First-principles data

crystal; symmetry; case; experiment; functional; remark; result
HfZrTiN3 (hafnium zirconium titanium nitride); P3m1; -1.2% equibiaxial strain in (0001); -; GGA-PBEsol; -; "DOS within ~0.2 eV of E_F 0.333 states/eV per atom; strain energy per atom 4.662 meV/atom; average in-plane stress (tensile positive) -5.790 GPa"
GeSi13; R3m; +1.2% equibiaxial strain in (0001); -; GFN1-xTB (tight binding); -; calculated direct band gap 1.054 eV
W3Ni; Pm-3m; -; -; r²SCAN; -; average volume per atom 14.4 A^3/atom
ordered MgS0.5Se0.5; P-4m2; +2% equibiaxial strain in (001); -; GGA-PBEsol; -; low-frequency dielectric constant 7.1
In2NSb; R3m; uniaxially strained by +1.5% along [11-20]; -; r²SCAN; -; "lattice parameter a 3.949 angstrom; c-axis length 21.32 angstrom; ρ_calc 6.259 g/cm3; mean distance to the closest neighbouring atom 2.348 angstrom; minimum first-shell distance around Sb 2.756 angstrom; longest center-to-vertex distance in the Sb coordination polyhedron 2.920 angstrom"
ordered Mg0.5Zn0.5Se; P63mc; +1.2% equibiaxial strain in (0001); -; DFT-LDA; -; "strain energy per atom 2.046 meV/atom; average in-plane stress (tensile positive) 1.218 GPa"
wurtzite LiI; -; -; LiI (P63mc): optical gap 6.12 eV (film, exciton spectrum); vdW-DF-cx; -; calculated energy gap 4.54 eV
Al2MgSiO6; P-6m2; at a pressure of 3 GPa; -; PBE+rVV10L; -; average volume per atom 9.5 A^3/atom
CdZnSeTe; P3m1; -; -; GGA-PBE; without LO-TO splitting; highest Γ-point phonon frequency 172 cm^-1
CrNbTe4 (chromium niobium telluride); -; 2D sheet; -; GGA-PBEsol; -; "DOS within ~0.2 eV of E_F 0.458 states/eV per atom; spin polarization P close to the Fermi level -15.35 %; highest spin moment of any atom 2.496 μ_B"
Pd3PtGeSi3; Pm; -; -; DFT-LDA; -; formation enthalpy -0.58 eV per atom
Sr2IrNiO6 (strontium iridium nickel oxide); I4/m; -; -; optB88-vdW; doubtful: it includes the strain energy of another functional's geometry; formation enthalpy -2.00 eV per atom